DFT results

crystal, symmetry, theory, calculated energy gap [eV], expt.
beryllium arsenide, P4₂/nmc, DFT (r2SCAN), 1.0, -
PbBr2, Fm-3m, HSEsol, 3.5, "PbBr2 (Pnma): band gap = 4.1 eV (8 K, two-photon excitation spectroscopy)"